Calculations on yttrium gallium scandium nitride (YGa2ScN4) in Pmm2 with HSE06 hybrid DFT yield a lattice parameter a of 3.392 Å, a b-axis length of 6.813 Å, a c of 4.741 Å, a density of 4.991 g/cm^3, an average nearest-neighbor distance ⟨d_NN⟩ of 2.036 Å and an average bond length from Sc to its 4 closest atoms of 2.082 Å.
Calculations on cesium magnesium indium arsenide (CsMgInAs2) in C2/m with vdW-DF-cx yield a calculated smallest direct gap of 0.690 eV.
With r2SCAN meta-GGA, we obtain for substitutional As on the N site (site 2 of 4) in scandium indium nitride (ScIn3N4) in R3m (substituted fraction x = 1/16) a lattice parameter a of 3.564 Å, a c of 34.87 Å, a mean dopant–neighbour distance over the 4 closest atoms of 2.468 Å and a ΔV_atom/V_atom of 4.062 %.
Calculations on substitutional Hf on the Ca site in ilmenite-type calcium tin oxide (substituted fraction x = 1/6) with B1WC (remark: doubtful) yield a calculated maximum gap around the Fermi energy of 1.516 eV. In the lab, undoped CaSnO3 (R-3) shows a band gap of 4.4 eV (powder, optical absorption).
With DFT (PBEsol), we obtain for a neutral missing Pt atom (site 2 of 3) in Ni-Pt compound NiPt in P2/m (supercell of 36 atoms, under nickel-rich conditions) an energy of formation of 1.74 eV.
Calculations on Sb substituting for S in SO3 in P21/c (25% Sb) with r²SCAN-L yield a net spin magnetic moment per cell of 1 μ_B and a largest single-site spin moment (m_max) of 0.654 μ_B.
With r²SCAN+SOC, we obtain for Ta2MoGe2Si4(001) in C2 (6.6 Å thick film) a density of states N(E) averaged over approximately E_F ± 0.2 eV of 0.721 states/eV per atom.
With PET-OMat-S (machine-learned potential), we obtain for a neutral Hf-on-Ir antisite (11-fold site) in hafnium iridium silicide (HfIr6Si4) in P-6m2 (vs. pure elements, 33 atoms/cell) an energy of formation of 0.12 eV.
Calculations on a neutral interstitial B atom in titanium copper germanide (TiCu2Ge) in P4/mmm (vs. pure elements, 32 atoms/cell) with r2SCAN meta-GGA yield an energy of formation of 0.51 eV.
With DFT (PBEsol), we obtain for the Co-Pb compound Co11Pb5 in Pm-3m a VRH shear modulus G of 25.64 GPa, a VRH-averaged elastic modulus E of 72.28 GPa, an elastic stiffness coefficient c11 of 163.2 GPa, an elastic stiffness coefficient c12 of 118.4 GPa, an elastic stiffness coefficient c44 of 28.06 GPa and a maximum phonon frequency at Γ (simulation cell) of 239.3 cm⁻¹.
With r2SCAN meta-GGA, we obtain for N substituting for C (site 2 of 2) in Si4C3Ge in Pmm2 (8.33% N) (remark: doubtful: the cells may differ in a second way, such as a distortion that only some of them made, so their differences needn't come from the stated change) a density of states N(E) averaged over approximately E_F ± 0.4 eV of 0.084 states/eV per atom.
With HSE12s, we obtain for substitutional Pb on the Ge site (site 1 of 3) in rhodium germanide (RhGe4) in P3121 (substituted fraction x = 1/24) a density of states N(E) averaged over approximately E_F ± 0.4 eV of 0.225 states/eV per atom.
With evGW0@r²SCAN, we obtain for Sn substituting for Si in CuSiO3 in Pmma (25% Sn) (remark: not the ground state; doubtful: the step to a band edge, which was taken from another method's bands, may not hold here) a calculated maximum gap around the Fermi energy of 4.108 eV and a calculated energy gap between occupied and unoccupied states of 4.108 eV. In experiments on undoped CuSiO3 (dehydrated dioptase, R-3), the band gap is 3.52 eV (powder, 300 K, UV-VIS reflectance).
With MS2, we obtain for the Ru-Al compound RuAl2 in I4/mmm a calculated energy gap between occupied and unoccupied states of 0.036 eV.
Calculations on a neutral Sb-on-In antisite (next to 3 As, 2 In and 1 Sb) in In3AsSb2 in P1 (vs. pure elements, 36 atoms/cell) with r2SCAN meta-GGA (remark: doubtful: it includes the strain energy of another functional's geometry) yield an energy of formation of 0.47 eV.
With DFT-LDA, we obtain for the (101) facet of Sc-Zr-Au compound Sc5ZrAu4 in P4/mmm (9.8 Å thick film) (remark: doubtful: it includes the strain energy of another functional's geometry) a surface energy γ of 1.71 J/m2.